According to DFT (PBEsol), trigonal ordered Ge$_{0.75}$Si$_{0.25}$ [P3m1] (+1% biaxial strain parallel to (0001)) has a volume of 22.4 Å3/atom.
At the HSE06 hybrid DFT level, tetragonal ZrY$_2$N$_3$ [I4/mmm] shows a volume of 13.5 Å3/atom.
At the PET-OMAD-S (machine-learned potential) level, trigonal Zn$_2$CdSe$_3$ [P3m1] (at p = 1.5 GPa) shows a volume of 23.6 Å3/atom.
In the lab, Ta2Ca2O7 (Fd-3m) shows a volume of 12.67 Å³/atom (diffraction). According to r2SCAN+D3(BJ)-ATM, cubic Ta$_2$Ca$_2$O$_7$ [Fd-3m] has a volume of 12.8 Å3/atom.
Measurements on CrB4 (Immm) find a volume of 7.45 Å³/atom (diffraction). According to MACE-MPA-0 (machine-learned potential), orthorhombic CrB$_4$ [Immm] has a volume of 7.5 Å3/atom.
At the SevenNet-0 (machine-learned potential) level, Cu3SeF2 [Immm] (remark: doubtful: it relaxed to a cell whose proportions differ from the given one's by over 8%) shows a volume of 13.7 Å3/atom.
According to r2SCAN+D4, cubic Na$_3$AsS$_4$ [I-43m] has a volume of 21.3 Å3/atom.
At the PET-OMAD-S+D3(BJ) (machine-learned potential) level, tetragonal ordered Mg$_{0.2}$Cd$_{0.8}$Te [I-4] shows a volume of 32.8 Å3/atom.